Computed values

## tetragonal TiHfPb₂O₆ (P4/mmm)
r²SCAN results
remark: doubtful: it includes the strain energy of another functional's geometry
enthalpy of formation: -2.69 eV atom⁻¹

## orthorhombic W₂BiTlO₆ (Pmm2)
r²SCAN results
volume: 13.2 Å³/atom

## GaInSSe, 2D form
GGA-PBE results
lowest optical-branch frequency at the BZ center (negative for an imaginary mode): 50.82 1/cm

## HfTiCu2Ge2 (I4mm)
PET-MAD-S 1.6 (machine-learned potential) results
volume: 15.2 Å³/atom

## hexagonal GaInBi₂O₆ (P6̄m2)
DFT-LDA results
enthalpy of formation: -1.51 eV atom⁻¹

## cubic SnZrBa₂O₆ (Fm3̄m), +1.5% uniaxial deformation along [111]
HSE06@PBE results
computed lowest direct band-gap energy E_dir: 5.532 eV
experiment: unstrained BaZr0.5Sn0.5O3 (alloy, Pm-3m): band gap 4.2 eV (UV-vis diffuse reflectance at room temperature)

## rock-salt LaAs, +0.5% uniaxial deformation along [110]
GGA-PBEsol results
volume: 28.6 Å³/atom
experiment: unstrained LaAs (Fm-3m): volume 28.72 Å³/atom (diffraction)

## orthorhombic PdPtGe₂ (Pmn2₁), at 2.5 GPa
SCAN results
density of states within about 0.2 eV of the Fermi energy: 0.247 states/eV per atom

## trigonal Hg₂Cd₄SSe₅ (P3m1), +0.5% uniaxial deformation along [0001]
Stillinger-Weber (force field) results
energy relative to the unstrained structure: 0.183 meV/atom
applied uniaxial stress (σ > 0 for tension): 0.406 GPa

## YScAl2N4 (Pmm2), -3% biaxial strain in the (001) plane
PW91 results
remark: doubtful
electron effective mass m*: 0.34 mₑ

## hexagonal ordered W₀.₄Mo₀.₆N (P6̄m2), biaxial ε∥ = -1.6%, (0001) plane
GGA-PBEsol results
remark: doubtful
density of states within about 0.2 eV of the Fermi energy: 0.543 states/eV per atom
energy relative to the unstrained structure: 11.21 meV/atom

## Pd2AgRu (Fm-3m)
GGA-PBE results
volume: 16.0 Å³/atom

## R-phase FeBiO₃
PBEsol+U results
volume: 12.1 Å³/atom
experiment: volume 12.48 Å³/atom (diffraction)

## hexagonal AlB₃N₂P₂ (P6̄m2)
rev-vdW-DF2 results
lattice parameter along the a axis: 3.064 Å
cell length c: 13.24 Å
calculated density: 2.304 g/cm³
⟨dNN⟩: 1.770 Å

## trigonal BiSnBr (P3m1)
PBE+D3(BJ) results
volume: 33.3 Å³/atom

## tetragonal Ga₂Mn₆CN (P4/mmm), -1.5% uniaxial deformation along [001]
GGA-PBE results
average transverse strain: 0.298 %

## orthorhombic Al₂CoLa (Cmmm)
PET-OMat-S (machine-learned potential) results
volume: 20.3 Å³/atom

## orthorhombic NbTiO₄ (Pmn2₁), biaxial ε∥ = -2.4%, (100) plane
SevenNet-l3i5 (machine-learned potential) results
volume: 11.2 Å³/atom

## monoclinic NiPdCo₅ (Cm), biaxial ε∥ = +2%, (001) plane
GGA-PBE results
lattice parameter along the a axis: 8.597 Å
unit-cell parameter b: 2.605 Å
cell length c: 7.389 Å
calculated density: 9.251 g/cm³
⟨dNN⟩: 2.466 Å
shortest Pd–X distance (X in the first shell): 2.585 Å

## MgTiH3 (Cmcm)
PW91 results
remark: doubtful: it includes the strain energy of another functional's geometry
enthalpy of formation: -0.26 eV atom⁻¹

## NbN (Fm-3m)
MACE-MPA-0 (machine-learned potential) results
Hill-averaged shear modulus GH: 63.73 GPa
Young's modulus (Voigt–Reuss–Hill average): 179.8 GPa
elastic stiffness c11: 635.2 GPa
elastic stiffness c12: 184.8 GPa
elastic stiffness c44: 17.09 GPa
VRH Poisson's ratio: 0.410
experiment: shear modulus 165 GPa (Voigt average of elastic constants measured by neutron scattering), Young's modulus 400 GPa (sound velocity), C11 608 GPa (295 K, neutron scattering), C12 134 GPa (295 K, neutron scattering), C44 117 GPa (295 K, neutron scattering), Poisson's ratio 0.26 (sound velocity)

## GaAl2Sb3 (P3m1), +1.2% uniaxial strain along [0001]
GGA-PBE results
energy relative to the unstrained structure: 1.154 meV/atom
applied uniaxial stress (σ > 0 for tension): 1.048 GPa

## η2-CuAl
GGA-PBEsol results
remark: doubtful: it includes the strain energy of another functional's geometry
relative energy E_rel (reference: P1̄ structure): -0.77 meV/atom

## Hg2Zn3S2Se3 (R3m)
GGA-PBEsol results
lattice parameter along the a axis: 4.036 Å
cell length c: 50.16 Å
calculated density: 6.326 g/cm³
⟨dNN⟩: 2.434 Å